Computed values

compound	space group	case	lab value	method	remark	result
ordered PbZr0.5Ti0.5O3	I4mm, tetragonal	-	-	PW91	doubtful: it includes the strain energy of another functional's geometry	energy of formation -2.43 eV/atom
Li2Fe3TeO8	P6_3mc, hexagonal	ε_biax = +0.75% in the (0001) plane	-	MACE-MPA-0 (machine-learned potential)	-	energy relative to the unstrained cell 0.809 meV/atom; mean in-plane stress, positive in tension 1.519 GPa
Mg2PBr	R3m	-2% biaxial strain in the (11-20) plane	-	SevenNet-0 (machine-learned potential)	-	energy relative to the unstrained cell 2.562 meV/atom; mean in-plane stress, positive in tension -0.810 GPa
SnPtS2Te2	P2/m	+1.5% biaxial strain in the (001) plane	-	PET-OMAD-S (machine-learned potential)	-	volume 24.0 Å³/atom
ottemannite tin sesquisulfide	Pnma, orthorhombic	+2.25% shear, axes [010] and [001]	-	rev-vdW-DF2	-	mean distance to the nearest neighbour 2.584 Å; shortest distance from S to its first shell of neighbours 2.524 Å; longest distance from S to its first shell of neighbours 2.795 Å
CaSrZr2O6	Cmmm	-	-	r²SCAN	-	volume 13.6 Å³/atom
ordered GaSb0.25As0.75	P-43m, cubic	-	-	GFN1-xTB (tight binding)	-	bulk modulus 56 GPa
ordered TaW0.5Mo0.5Se4	P3m1, trigonal	ε_biax = +3% in the (0001) plane	-	PBE+D3(BJ)	-	lattice constant a 3.454 Å; lattice constant c 25.12 Å; density 8.147 g/cm³; mean distance to the nearest neighbour 2.586 Å; shortest distance from Ta to its first shell of neighbours 2.601 Å; longest distance from Ta to its first shell of neighbours 2.604 Å
InGa4Al3N8	Cm	-	-	GGA-PBE	doubtful	hole mass (harmonic mean over directions) 0.661 m_e
Al3AsBi2	P3m1, trigonal	-	-	DFT-LDA	-	elastic constant C44 26.46 GPa; Poisson's ratio (Hill average) 0.267; longitudinal speed of sound in a polycrystal 4.026 km/s; transverse speed of sound in a polycrystal 2.270 km/s; elastic Debye temperature 248.1 K
ordered Bi2S1.5Te1.5	Immm, orthorhombic	-	-	rSCAN	doubtful: it includes the strain energy of another functional's geometry	energy of formation 0.05 eV/atom
nickel bromide	-	freestanding sheet	-	HSE	-	ionization energy 7.40 eV
Cd3S2Se	P3m1, trigonal	-	-	r2SCAN0+D4	-	calculated band gap 2.45 eV
Fe2PtNi9	P4/mmm, tetragonal	ε_biax = +1.5% in the (100) plane	-	GGA-PBEsol	-	net moment 0.93 μB/atom
ordered MgTe0.5S0.5	P4/mmm, tetragonal	-	-	GGA-PBEsol	-	volume 22.3 Å³/atom
Li2ZnGe	F-43m, cubic	-	volume = 14.28 Å³/atom (diffraction)	MACE-MPA-0 (machine-learned potential)	-	volume 14.6 Å³/atom